{"compound": "TiSiC2", "space_group": "P63mc", "method": "PET-OMat-S+D3(BJ) (machine-learned potential)", "lowest zone-center optical phonon frequency (negative if imaginary) [cm^-1]": 96.59}
{"compound": "In₂AlP₂Sb", "space_group": "I4̄m2", "system": "(001)-plane biaxial strain: +1.5%", "method": "DFT (LDA)", "remark": "without LO-TO splitting", "top zone-centre optical mode [cm^-1]": 380}
{"compound": "Ga3Sc2AlPN5", "space_group": "P3", "method": "GW (G₀W₀@PBE)", "calculated band gap Eg [eV]": 3.46}
{"compound": "FeSi-type RuSi", "space_group": "P213", "method": "DFT-PBEsol", "remark": "without LO-TO splitting", "top zone-centre optical mode [cm^-1]": 447}
{"compound": "Na2AuP", "space_group": "Cmcm", "method": "PBE+D3(BJ)", "V/N [Å^3/atom]": 20.8}
{"compound": "RuCo", "space_group": "Pm", "method": "vdW-DF", "calculated band gap Eg [eV]": 0.00}
{"compound": "InSn3", "space_group": "Fm-3m", "system": "+1.6% uniaxial strain along [111]", "method": "DFT-PBEsol", "V/N [Å^3/atom]": 26.3}
{"compound": "Hf5SiN8", "space_group": "R-3m", "method": "PET-OMat-S (machine-learned potential)", "lowest zone-center optical phonon frequency (negative if imaginary) [cm^-1]": -53.44}
{"compound": "In₂Ga₂PAs₂Sb", "space_group": "Pmm2", "system": "uniaxial strain ε = +0.8% along [001]", "method": "DFT-HSE06", "calculated band gap Eg [eV]": 0.60}
{"compound": "MnFePt₃Ni₃", "space_group": "P4̄m2", "system": "(001)-plane biaxial strain: -3%", "method": "MACE-MPA-0 (machine-learned potential)", "E_strained − E_unstrained [meV/atom]": 23.92, "mean in-plane stress σ∥ (positive = tensile) [GPa]": -10.24}
{"compound": "corundum-type Ti2O3", "space_group": "R-3c", "system": "-0.5% uniaxial strain along [11-20]", "observed": "unstrained Ti2O3 (corundum, R-3c): a = 5.155, c = 13.61 Å", "method": "DFT-PBE", "remark": "doubtful: the cell may not be fully relaxed", "c-axis lattice parameter [Å]": 14.05, "minimum distance from O to its nearest neighbors [Å]": 2.018, "maximum distance from O to its first-shell neighbors [Å]": 2.081, "average strain perpendicular to the loading direction [%]": 0.183}
{"compound": "MgTi₂O₄ spinel", "space_group": "Fd3̄m", "method": "DFT-r2SCAN", "V/N [Å^3/atom]": 10.8}
{"compound": "PbSn", "space_group": "P2/c", "method": "rSCAN", "D(E) averaged from about 0.2 eV below to about 0.2 eV above EF [states/eV per atom]": 0.534, "average electron speed at the Fermi level [10⁵ m/s]": 10.12}
{"compound": "hexagonal yttrium oxide", "space_group": "P3̄m1", "observed": "Y2O3 (Ia-3): volume = 14.81 Å³/atom (diffraction)", "method": "LAK", "V/N [Å^3/atom]": 13.9}
{"compound": "ZrVC₂", "space_group": "P4/mmm", "system": "under biaxial strain of +3% in the (001) plane, other dimensions fixed", "method": "PET-OMat-S (machine-learned potential)", "E_strained − E_unstrained [meV/atom]": 33.59, "mean in-plane stress σ∥ (positive = tensile) [GPa]": 14.86}
{"compound": "Na₂CaOF₂", "space_group": "P4/mmm", "system": "(001)-plane biaxial strain: +0.5%", "method": "DFT-PBE", "E_strained − E_unstrained [meV/atom]": 0.266, "mean in-plane stress σ∥ (positive = tensile) [GPa]": 0.441}